According to MS2, tetragonal tungsten oxytetrachloride (space group I4, No. 79) has an energy of formation of -1.23 eV/atom. Experiment gives WOCl4 (I4) a formation enthalpy of -671 kJ/mol, or -1.16 eV/atom (298 K). At the RPA level, cubic calcium zirconate (r2SCAN-optimized structure) (remark: from hcp Zr) shows an energy of formation of -3.38 eV/atom. Measurements on CaZrO3 (Pnma) find a formation enthalpy of -1765.2 kJ/mol (298 K). According to r2SCAN+D3, with HSE06's ε∞, GdScO3 (space group Pnma) has a static permittivity of 24.9. Experimentally, it has a static permittivity of 23.8 (capacitance at room temperature). According to r2SCANh, hexagonal Ti₃GeC₂ (space group P6₃/mmc, No. 194) (remark: the same as without the splitting, since it is a metal in r²SCANh) has a highest phonon at Γ with LO-TO splitting of 691 cm⁻¹. At the r2SCAN+D3 level, FeSi-type RuGe shows an energy of formation of -0.30 eV/atom. At the LAK level, Heusler Ru₂MnSi (space group Fm3̄m, No. 225) (remark: in its own antiferromagnetic order) shows a net moment of 0.00 μB/atom. At the BEEF-vdW level, gamma-copper(I) iodide shows a lattice constant a of 6.166 Å. When it is measured, a = 6.043 Å (sphalerite, 298 K). According to PBE+U, monoclinic lead bismuth vanadium oxide (Pb₃BiV₃O₁₂) (space group Cc, No. 9) has an energy of formation of -2.09 eV/atom.